Simulation summary

Calculations on GaNbSe2Te2 [#187] with rev-vdW-DF2 yield a cell volume per atom of 23.9 Å^3/atom. Experimentally, unstrained BaAlBO3F2 (P-62c) has a = 4.888, c = 9.403 Å (single crystal, 296 K, single-crystal X-ray diffraction). Calculations on BaAlBO3F2 [P-62c] (+0.75% uniaxial strain along [0001]) with r²SCAN yield a unit-cell edge length a of 4.882 Å, a unit-cell edge length c of 9.416 Å, a volumetric mass density of 4.462 g/cm³, an average nearest-neighbour interatomic distance of 1.730 Å, a shortest bond length from O to its first coordination sphere of 1.374 Å and a largest O–ligand distance in the first coordination shell of 1.374 Å. As measured, GaN (P63mc) has a band gap of 3.42 eV (wurtzite). With PW91, we obtain for GaN a computed energy band gap of 1.80 eV. Calculations on Eu3Zn4Si4 [#71] with PBE+U yield a magnetic moment of 1.96 Bohr magnetons per atom. Calculations on GaBN2 [#25] with HSE06 yield a computed energy band gap of 3.68 eV. With PBE, we obtain for Sr2HfPbO6 [#225] (remark: doubtful: it includes the strain energy of another functional's geometry) a formation energy per atom of -2.47 eV/atom. Measurements on AgFeO2 (R-3m) find a volume of 12.39 Å³/atom (diffraction). Calculations on AgFeO2 [#166] with PBEsol yield a cell volume per atom of 10.8 Å^3/atom. With MACE-MPA-0 (machine-learned potential), we obtain for NiVTe4 [#11] (-1.2% [010] uniaxial strain) a cell volume per atom of 25.8 Å^3/atom. With GFN1-xTB (tight binding), we obtain for AlInGa2P3As [#46] a relative energy vs. Pm ordering of -5.200 meV atom⁻¹. Calculations on Ti2CN [#123] (+0.8% [100] uniaxial strain) with PBEsol yield a lowest q = 0 optical phonon frequency ν_opt (minus sign if imaginary) of 295.9 cm^-1. With r²SCAN, we obtain for BaCaTi2O6 [#123] (ordered, space group P4/mmm, 67% unlike pairs) a computed energy band gap of 2.23 eV. Calculations on SnPbSTe [#31] with LDA yield a cell volume per atom of 27.5 Å^3/atom.